According to r2SCAN+rVV10, Ti3C2Si [P63/mmc] has a calculated energy band gap of 0.00 eV. In the lab, it shows a band gap of 0 eV (a metal, no gap).
At the GW (G₀W₀@PBE) level, AlTaO4 (aluminum orthotantalate) [I-4m2] (-3% biaxial strain in the (001) plane, other dimensions held) shows a calculated energy band gap of 3.97 eV.
At the TPSS level, Sn2Si6C5Ge3 [P3m1] shows a calculated energy band gap of 0.00 eV.
According to LAK, Ge3N4 (trigermanium tetranitride) [P31c] has a calculated energy band gap of 2.85 eV.
According to PBEsol, LaTa3O9 [C2/m] (+1% uniaxial strain along [010]) has a calculated energy band gap of 2.26 eV. In the lab, unstrained LaTa3O9 (perovskite) shows a band gap of 3.87 eV.
At the PBE level, HfGeO4 (hafnium germanate) [I41md] shows a calculated energy band gap of 1.78 eV.
At the HSE06@PBE level, ordered Sn0.5Si0.5O2 [P21] (+2.4% uniaxial strain along [100]) shows a calculated energy band gap of 4.24 eV.
At the HSE06@PBE level, Na2HPO4 [P21] (-0.5% uniaxial strain along [010]) shows a calculated energy band gap of 6.84 eV.